Simulation summary

At the BLYP level, In₅AlSb₆ [Cm] shows an atomic volume of 38 A^3/atom.
According to PBE, Sr4ScNbSe8 [C2/m] (at 2 GPa) has an atomic volume of 28 A^3/atom.
At the PBE level, Zn2TeSe [P-4m2] (+1% biaxial strain in the (100) plane) shows an atomic volume of 27 A^3/atom.
According to rSCAN, GaAlPAs [Pmm2] (uniaxial strain ε = -0.8% along [010]) has an atomic volume of 22 A^3/atom.
At the PET-MAD-S 1.6 (machine-learned potential) level, In [I4/mmm] (+1.2% biaxial strain in the (001) plane) shows an atomic volume of 26 A^3/atom. As measured, unstrained In (I4/mmm) has a volume of 25.49 Å³/atom (diffraction).
According to PBE, GaAlN2 [P3m1] (P3m1 order with 33% unlike pairs) has an atomic volume of 11 A^3/atom.
According to PBE, SnPbSi₂O₈ [Pmmm] has an atomic volume of 11 A^3/atom.
According to PBE, TiTaAl₂ [P3m1] (biaxial ε∥ = -1.2%, (0001) plane) has an atomic volume of 17 A^3/atom.
At the MACE-MPA-0 (machine-learned potential) level, Ti₃Nb₃Al₂C₄ [P3̄m1] (biaxial ε∥ = +3%, (0001) plane) shows an atomic volume of 14 A^3/atom.
According to MACE-MPA-0 (machine-learned potential), FeCoNi [I4mm] has an atomic volume of 11 A^3/atom.
At the PBE level, CsCl-type ScCu shows an atomic volume of 17 A^3/atom. When ScCu (Pm-3m) is measured, the volume is 17.26 Å³/atom (diffraction).
According to PET-OMAD-S (machine-learned potential), hexagonal diamond Si [P6₃/mmc] has an atomic volume of 20 A^3/atom. Experiment gives Si (Fd-3m) a volume of 20.02 Å³/atom (diffraction).
According to PBEsol, ordered AlSe₀.₂₅S₀.₇₅ [Pm] (remark: doubtful) has an atomic volume of 23 A^3/atom.
According to PBEsol, Sr₂ZrTiO₆ [P4/mmm] has an atomic volume of 13 A^3/atom.
At the rigid-ion Morse (force field) level, anatase-type SnO₂ shows an atomic volume of 13 A^3/atom. Measurements on SnO2 (P42/mnm) find a volume of 11.91 Å³/atom (diffraction).
According to revPBE, IrSn₂ [Fm3̄m] has an atomic volume of 23 A^3/atom. Experiment gives it a volume of 21.22 Å³/atom (diffraction).